At the PET-OMat-S (machine-learned potential) level, VTi5C6 (P-3m1) shows a formation energy of -0.81 eV per atom. According to GW (G0W0 from r2SCAN), NaScS2 (R-3m) has a computed band gap of 3.42 eV. At the DFT-LDA level, Bi3Mg4Cs (P4/mmm) shows a volume of 31.7 Å³ per atom. According to LAK, Li4OBr2 (I4/mmm) has a volume of 15.4 Å³ per atom. At the r2SCAN meta-GGA level, kotulskite (palladium monotelluride) (P63/mmc) (uniaxial strain ε = -1.2% along [1-100]) shows a computed band gap of 0.00 eV. When unstrained PdTe (P63/mmc) is measured, the band gap is 0 eV (a metal, no gap). At the DFT-LDA level, Ba3SrAu4Sn2 (C2) shows a density of states within about 0.4 eV of the Fermi level of 0.436 states/eV per atom. According to DFT (PBEsol), AgScO2 (P63/mmc) (under biaxial strain of -1% in the (0001) plane) has a lowest optical phonon at the zone centre (negative if imaginary) of 37.75 cm⁻¹, a mean lattice thermal conductivity at 300 K of 22.68 W/(m K), a lattice thermal conductivity across the c axis at 300 K of 18.82 W/(m K), a lattice thermal conductivity along the c axis at 300 K of 30.41 W/(m K) and a mean lattice thermal conductivity at 300 K with a single isotope of each element of 22.77 W/(m K). At the PET-OMAD-S (machine-learned potential) level, TiMoSi (Fmmm) shows a lowest optical phonon at the zone centre (negative if imaginary) of 160.7 cm⁻¹. According to PBEsol+SOC, LaAuCo2 (R3m) has a density of states within about 0.2 eV of the Fermi level of 0.693 states/eV per atom, a largest spin moment on one atom of 1.518 μB and a largest orbital moment on one atom, in size of 0.069 μB. According to DFT (PBEsol), LiC2HO2 (P-1) (uniaxial strain ε = +1.5% along [100]) has a computed smallest direct gap of 3.256 eV. According to r2SCAN-L, LaPtP (P-6m2) has a formation energy of -1.47 eV per atom. At the r2SCAN meta-GGA level, Mg6IrCu2 (P-3m1) shows a formation energy of -0.08 eV per atom. At the HISS level, CuBS2 (I-42d) (+0.75% biaxial strain in the (100) plane) shows a computed smallest direct gap of 3.292 eV. As measured, CuBS2 (I-42d) has an optical gap of 3.61 eV (at an unstated temperature, by diffuse reflectance, on a powder). At the r2SCAN meta-GGA level, strontium carbonate (R3m) (uniaxial strain ∥ [1-100]: +2%, transverse dimensions constant) shows a mean distance to the nearest neighbour of 1.540 Å, a shortest distance from Sr to its first shell of neighbours of 2.552 Å and a longest distance from Sr to its first shell of neighbours of 2.775 Å. According to PET-OMat-S (machine-learned potential), Pt3Ru2 (R-3m) (under biaxial strain of +2.4% in the (0001) plane) (remark: without LO-TO splitting) has a highest zone-center phonon of 241 cm⁻¹. At the SCAN level, Al2B2P3Sb (R3m) (remark: doubtful: it includes the strain energy of another functional's geometry) shows a formation energy of -0.23 eV per atom.